AgAlTe2 (silver aluminum telluride) in Pm, cadmium at the silver position (CdAg) (site 2 of 4), substitution level 1/8
functional: PET-OMat-S (machine-learned potential)
substitution energy: -0.39 eV

TaRu3 in Pm-3m
functional: rSCAN
density of states within about 0.4 eV of the Fermi level: 1.058 states/eV per atom

orthorhombic dicalcium silicide, neutral calcium vacancy (VCa) (3-fold site), supercell size: 24 atoms, chemical potential limit: Ca-rich
functional: LDA
remark: doubtful: it includes the strain energy of another functional's geometry
formation energy: 2.92 eV

Cd2MgZnCl8, sheet
functional: PET-OMat-S (machine-learned potential)
energy of mixing from CdZnCl4 and CdMgCl4 as such sheets: 0.485 meV/atom

CoCu3 in Pmmm
functional: BLYP
magnetic moment: 0.37 μB per atom

Ti2CGe MAX phase, vanadium at the titanium position, substitution level 1/16
functional: PET-OMat-S (machine-learned potential)
substitution energy: 0.68 eV

ordered Sn1.5GeSi0.5N4 in Imm2, bismuth at the germanium position (BiGe), substitution level 1/4
functional: MS2
remark: doubtful: it includes the strain energy of another functional's geometry
substitution energy: 3.16 eV

wurtzite AlAs in P63mc, (11-20) surface, 10.0 Å film
functional: PBEsol
calculated smallest direct gap: 1.667 eV
experimental value: bulk AlAs (F-43m): smallest direct gap 3.02 eV (300 K)

HfTi2NbN4 in C2/m
functional: PBEsol
remark: without LO-TO splitting
highest zone-center phonon: 589 cm⁻¹

ScBi2FeO6 in R3, neutral O vacancy (site 1 of 2), 30-atom cell
functional: PBEsol
remark: not the ground state; doubtful: the moment doesn't fit the electron count, so bands are partly filled on this k-mesh
net spin moment of the cell: 13.38 μB
largest spin moment on one atom: 3.586 μB

ordered In0.5Ga0.5Te in I222
functional: PBE
volume: 31.3 Å³ per atom

RuCo3GeSi3 in R3, platinum at the ruthenium position (PtRu), substitution level 1/4
functional: PBE
substitution energy: 0.27 eV

(100)-oriented Ag2CuSn surface in Pmn2_1, 4.6 Å slab
functional: r2SCAN
density of states within about 0.2 eV of the Fermi level: 0.470 states/eV per atom

(010)-oriented In2GaAsP2 surface in Cc, 12.3 Å slab
functional: HSEsol
calculated smallest direct gap: 1.767 eV

In2CTe in R3m, (11-20) surface, 7.9 Å film
functional: PBEsol
electron affinity: 4.20 eV

(11-20)-oriented ordered Al0.5In0.5N surface in R3m, 8.2 Å slab
functional: PBEsol
ionization energy: 5.19 eV

Ge2SbAsTe5 in P3m1, In substituting for Ge (site 2 of 2), 1 in 8
functional: rev-vdW-DF2
lattice constant a: 4.220 Å
lattice constant c: 16.86 Å
mean distance from the doped site to its 6 nearest neighbours: 3.067 Å
change in volume per atom: 0.316 %

Mg2SnO4 in Pbam, (010) surface, 14.7 Å film
functional: HSE06@PBE
electron affinity: 3.31 eV

ordered Sn0.5Si0.25Ge0.25O2 in Immm
functional: PBEsol+D3(BJ)
electron effective mass: 0.23 electron masses

(001)-oriented Ta2V surface in Fmmm, 6.6 Å slab
functional: LDA
remark: doubtful: it includes the strain energy of another functional's geometry
surface energy: 2.82 J/m²

skippenite (Bi2Se2Te) in R-3m
functional: PBEsol+D3(BJ)
calculated widest gap near the Fermi level: 0.475 eV
calculated gap between filled and empty levels: 0.475 eV
experimental value: Bi2Se2Te (alloy, R-3m): band gap 0.25 eV (ARPES at 10-80 K)

(010)-oriented Fe5Ni surface in Cmmm, 3.9 Å slab
functional: PBE
density of states within about 0.2 eV of the Fermi level: 1.099 states/eV per atom
spin polarisation near the Fermi level: -60.75 %
largest spin moment on one atom: 2.812 μB

In2S3 (indium(III) sulfide) in Cm
functional: PBEsol
lattice constant a: 6.757 Å
lattice constant b: 11.90 Å
lattice constant c: 3.927 Å
density: 4.212 g/cm³
mean distance to the nearest neighbour: 2.438 Å
mean distance from S to its 2 nearest neighbours: 2.470 Å
experimental value: In2S3 (β, I41/amd): density 4.613 g/cm³ (single crystal)

ordered In0.5Al1.5BP3 in Cm
functional: PET-OMat-S (machine-learned potential)
bulk modulus: 92 GPa

ordered Bi3SbSe0.5S5.5, two-dimensional crystal
functional: MACE-MPA-0 (machine-learned potential)
energy of mixing from Bi3SbSe6 and Bi3SbS6 as such sheets: 4.868 meV/atom

SnCdO2, sheet
functional: PBEsol
remark: doubtful
electron affinity: 3.49 eV

β-indium monoselenide in P6_3/mmc, phosphorus at the selenium position (PSe), substitution level 1/16
functional: PBE+D3(BJ)
remark: doubtful
substitution energy: 1.63 eV

In2SeS, sheet
functional: vdW-DF-cx
remark: doubtful
electron affinity: 4.38 eV

In in Fm-3m, (001) surface, 9.6 Å film
functional: PBE
remark: doubtful
shortest distance between two atoms: 3.364 Å

ordered Ba0.5Ca0.5ReH9 in P-3m1
functional: PBE
hole mass (harmonic mean over directions): 0.681 m_e
shear modulus (Hill average): 7.98 GPa
Young's modulus (Hill average): 22.26 GPa
highest zone-centre vibration of the computed cell: 2082 cm⁻¹

3R-MoTe2 in R3m, sheet, 2 layers
functional: rev-vdW-DF2
mean distance to the nearest neighbour: 2.737 Å
height between the outermost atoms: 10.71 Å
mean spacing of the layers: 7.080 Å

(11-20)-oriented ordered In0.5Al0.5As0.5Sb0.5 surface in R3m, 6.6 Å slab
functional: PBEsol
ionization energy: 5.01 eV